- Na4UO5 [I4/m]: HSE06 hybrid DFT calculated minimum vertical gap between the valence and conduction bands 4.17 eV
- SrGeP2 [I-42d]: r2SCAN meta-GGA calculated minimum vertical gap between the valence and conduction bands 1.62 eV
- Cs2LiVS4 [Fddd]: r2SCAN meta-GGA calculated minimum vertical gap between the valence and conduction bands 1.87 eV
- B1 silver(I) chloride: HSE06 hybrid DFT calculated minimum vertical gap between the valence and conduction bands 4.61 eV [experiment: smallest direct gap = 5.15 eV]
- OsSeS [Pmn21]: HSE06 hybrid DFT calculated minimum vertical gap between the valence and conduction bands 1.12 eV
- Ba3Ga2TiO8 [Pc]: HSE06 hybrid DFT calculated minimum vertical gap between the valence and conduction bands 3.81 eV
- Cu2BrCl [P-4m2]: HSE06 hybrid DFT calculated minimum vertical gap between the valence and conduction bands 2.31 eV
- AlICl6 [P2_1]: r2SCAN+D4 calculated minimum vertical gap between the valence and conduction bands 2.56 eV
- LiGeBO4 [I-4]: HSE06 hybrid DFT calculated minimum vertical gap between the valence and conduction bands 7.08 eV
- TlGeSbTe3 [P3m1]: HSE06 hybrid DFT calculated minimum vertical gap between the valence and conduction bands 0.71 eV
- KAlWO5 [Cc]: HSE06 hybrid DFT calculated minimum vertical gap between the valence and conduction bands 4.46 eV
- Tl2BiF5 [Fmm2]: HSE06 hybrid DFT calculated minimum vertical gap between the valence and conduction bands 4.68 eV
- AlTeI [P63mc]: HSE06 hybrid DFT calculated minimum vertical gap between the valence and conduction bands 2.75 eV
- CuAuThTe3 [Cmcm]: HSE06 hybrid DFT calculated minimum vertical gap between the valence and conduction bands 0.77 eV
- BaCN2 [R-3m]: HSE06 hybrid DFT calculated minimum vertical gap between the valence and conduction bands 5.08 eV
- Cs2Zn2AsP [P-6m2]: HSE06 hybrid DFT calculated minimum vertical gap between the valence and conduction bands 1.20 eV
- LiSrAlH6 [F-43m]: r2SCAN meta-GGA calculated minimum vertical gap between the valence and conduction bands 3.81 eV
- LiInSi2As4 [I-4]: HSE06 hybrid DFT calculated minimum vertical gap between the valence and conduction bands 1.77 eV
- RbTlBi2S4 [P2/m]: r2SCAN meta-GGA calculated minimum vertical gap between the valence and conduction bands 1.13 eV
- SnS (tin(II) sulfide) [I4_1/amd]: HSE06 hybrid DFT calculated minimum vertical gap between the valence and conduction bands 1.46 eV [experiment: SnS (orthorhombic puckered-layer (Pmcn), Pnma): smallest direct gap = 1.28 eV (300 K, polarized reflection/transmission)]
- LiSrWN3 [Cc]: HSE06 hybrid DFT calculated minimum vertical gap between the valence and conduction bands 3.71 eV, calculated Eg (with SOC) 3.54 eV
- MnSbO4 [Cmmm]: HSE06 hybrid DFT calculated minimum vertical gap between the valence and conduction bands 3.47 eV
- MoSi2P4 [P6_3/mmc]: HSE06 hybrid DFT calculated minimum vertical gap between the valence and conduction bands 1.19 eV
- Rb5(NO2)(OH)4 [P1]: HSE06+D3 calculated minimum vertical gap between the valence and conduction bands 4.22 eV, D_calc 3.40 g/cm3, decomposition energy (negative if stable) 18 meV/atom